First-principles data

Q: What does SevenNet-l3i5 (machine-learned potential) give for Sr2OBrI (C2/m)?
A: The volume is 34.3 Å³ per atom.

Q: What does r²SCAN give for YSc2In3TeS5 (Cm, No. 8)?
A: The mean distance from Te to its 6 nearest neighbours is 3.228 Å and the mean distance from S to its 6 nearest neighbours is 2.937 Å.

Q: What does GGA-PBEsol give for Al6PAs2Sb3 (P3m1)?
A: The elastic constant C13 is 33.92 GPa, the elastic constant C33 is 124.3 GPa, the elastic constant C44 is 29.37 GPa, the Poisson's ratio (Hill average) is 0.271, the Vickers hardness (empirical estimate) is 5.085 GPa and the longitudinal speed of sound in a polycrystal is 5.281 km/s.

Task: estimate the CAM-B3LYP result for NaAlSbH (P6_3mc, No. 186).
Answer: lowest optical phonon at the zone centre (negative if imaginary) 37.29 cm⁻¹

Q: What does HSE give for RbHPo (Amm2, No. 38)?
A: The theoretical band gap is 0.00 eV.

Task: estimate the HSE result for TiVP (P-62m, No. 189) (remark: doubtful: it includes the strain energy of another functional's geometry).
Answer: formation energy -1.13 eV per atom

Q: What does r²SCAN give for Rb2SnF2Cl4 (C2/m, No. 12) (remark: doubtful: two programs disagree under PBEsol; without LO-TO splitting)?
A: The highest zone-center phonon frequency is 536 cm⁻¹.

Task: estimate the GFN1-xTB (tight binding) result for Ga3AlBP5 (Imm2, No. 44).
Answer: volume 20.1 Å³ per atom

Task: estimate the r²SCAN+rVV10 result for Sn2As2Te5 (P-3m1) (-1% biaxial strain in the (0001) plane).
Answer: energy relative to the unstrained cell 1.563 meV/atom and mean in-plane stress, positive in tension -0.853 GPa

Task: estimate the HSE result for In4Al3P6Sb (Cm, No. 8).
Answer: theoretical band gap 1.80 eV

Task: estimate the r²SCAN+rVV10 result for Hf2CrAuC (P4/mmm, No. 123) (at 4 GPa).
Answer: volume 15.0 Å³ per atom

Task: estimate the LDA result for HfAu5Al (P4/mmm) (on the lattice of HfPt5Al).
Answer: density of states within about 0.2 eV of the Fermi level 0.570 states/eV per atom

Q: What does GGA-PBEsol give for Pd2Co3 (I4/mmm, No. 139)?
A: The lattice constant a is 2.620 Å, the lattice constant c is 17.77 Å, the density is 10.61 g/cm³, the mean distance to the nearest neighbour is 2.498 Å and the mean distance from Pd to its 12 nearest neighbours is 2.672 Å.

Task: estimate the LDA result for beryllium oxide (BeO) (P6_3/m, No. 176) (remark: doubtful: it includes the strain energy of another functional's geometry).
Answer: formation energy -3.02 eV per atom
Experiment gives BeO (bromellite, P63mc) a formation enthalpy of -608.35 kJ/mol, or -3.1526 eV/atom (298.15 K).

Task: estimate the HSE result for Sr2Ag2PAs (P-6m2, No. 187) (at 1 GPa).
Answer: theoretical smallest direct gap 0.642 eV

Task: estimate the MACE-MPA-0 (machine-learned potential) result for FeCu2Ga4 (I4/mmm, No. 139) (-3% biaxial strain in the (100) plane) (remark: without LO-TO splitting).
Answer: highest zone-center phonon frequency 291 cm⁻¹

Q: What does GGA-PBEsol give for Mg4HfSiO8 (F-43m, No. 216)?
A: The shear modulus (Hill average) is 70.87 GPa, the Young's modulus (Hill average) is 184.7 GPa, the elastic constant C11 is 235.2 GPa, the elastic constant C12 is 116.7 GPa and the elastic constant C44 is 79.87 GPa.

Task: estimate the HSE12s result for layered LiMoO2 (R-3m, No. 166) (at 4 GPa).
Answer: volume 8.5 Å³ per atom

Task: estimate the optB88-vdW result for In3GaTeS3 (Pm, No. 6).
Answer: volume 26.1 Å³ per atom

Q: What does r²SCAN give for Cs2HgGeSe4 (I-42m, No. 121)?
A: The formation energy is -0.84 eV per atom.

Q: What does mBEEF give for CdPSe3 (R-3)?
A: The theoretical band gap is 1.90 eV.
Measurements on it find a band gap of 2.29 eV.

Q: What does r²SCAN give for ScNaS2 (R-3m)?
A: The volume is 20.1 Å³ per atom.

Q: What does HSE12 give for LaLu3N2Se2F2 (Cm)?
A: The theoretical band gap is 2.80 eV.

Q: What does MACE-MPA-0 (machine-learned potential) give for Ti3Cu4 (I4/mmm) (-1% uniaxial strain along [001]) (remark: without LO-TO splitting)?
A: The highest zone-center phonon frequency is 287 cm⁻¹.

Task: estimate the r²SCAN result for Mg2CdZnO4 (R-3m, No. 166) (+2% uniaxial strain along [0001]).
Answer: energy relative to the unstrained cell 3.442 meV/atom and uniaxial stress, positive in tension 5.479 GPa

Q: What does MACE-MPA-0 (machine-learned potential) give for TaNb3AsBi3 (Pmm2, No. 25) (-1.2% uniaxial strain along [010])?
A: The energy relative to the unstrained cell is 0.528 meV/atom and the uniaxial stress, positive in tension is -0.653 GPa.

Task: estimate the r²SCAN+rVV10 result for MgNbI4 (R-3m, No. 166) (on the lattice of MgVI4) (remark: doubtful: a missing or small moment may come from starting with too little spin, or none).
Answer: density of states within about 0.2 eV of the Fermi level 0.572 states/eV per atom

Task: estimate the rVV10 result for Sn3S2Se4 (P-3m1, No. 164).
Answer: volume 25.9 Å³ per atom

Task: estimate the GW (G0W0@r²SCAN) result for NaScRuH6 (F-43m).
Answer: theoretical band gap 3.77 eV

Task: estimate the LDA result for monoclinic tungsten diphosphide (-3% uniaxial strain along [100]).
Answer: density of states within about 0.2 eV of the Fermi level 0.282 states/eV per atom

Q: What does r²SCAN give for YSc2In2N5 (Cm, No. 8) (+4.5% biaxial strain in the (001) plane)?
A: The lowest optical phonon at the zone centre (negative if imaginary) is 79.67 cm⁻¹, the mean electronic relative permittivity is 8.564 and the long-wavelength refractive index (mean over directions) is 2.926.

Task: estimate the r²SCAN result for ZrRhPdPt (Pmmm, No. 47).
Answer: lowest optical phonon at the zone centre (negative if imaginary) 126.4 cm⁻¹